Computed values

r2SCAN+rVV10 gives CuV2Te4 in Pm a formation enthalpy of -0.42 eV atom⁻¹.
PBEsol predicts that rock-salt titanium nitride(100) has a γ_surf of 1.53 J/m².
HSE06+D3 gives Cu2GeSe2S in Cmc21 a calculated band gap of 1.29 eV.
r2SCAN gives Zr4O5N2(101) in I4cm a γ_surf of 1.62 J/m².
r2SCAN predicts that gamma-copper(I) iodide has a calculated density of 5.79 g/cm³, an energy relative to competing phases of 22 meV atom⁻¹ and a cohesive energy of 2.77 eV atom⁻¹. In experiments on it, the density is 5.71 g/cm³ (marshite, X-ray density from cell) and the cohesive energy is 2.65 eV per atom.
r2SCAN+rVV10 predicts that Er2CdS4 spinel has a mean atomic volume of 24.5 A^3/atom. Experiment gives it a volume of 24.42 Å³/atom (diffraction).
HSE06 gives BiOSe in I4/mmm a calculated minimum vertical gap between the valence and conduction bands of 1.29 eV.
LDA predicts that CaNi3ZnAl in P-6m2 has a formation enthalpy of -0.40 eV atom⁻¹.
r2SCAN predicts that PdSbO4 in Cmmm has a maximum local magnetic moment of 0.49 μB, a magnetic polarization J of 0.00 T, an unsigned degree of spin polarisation at EF of 0.00 % and an energy of the lowest non-ferromagnetic order relative to the ferromagnetic state of -18 meV per magnetic atom.
r2SCAN gives As2TeSe2 in P21/c (elements: metals) a formation energy E_f of the most favorable swap defect between two different elements of 1.08 eV.
r2SCAN gives TaPd12In3 in Cmmm a mean atomic volume of 15.8 A^3/atom.
r2SCAN+rVV10 gives Ag16Sn7ReTe8S16 in Fmm2 a mean atomic volume of 26.4 A^3/atom.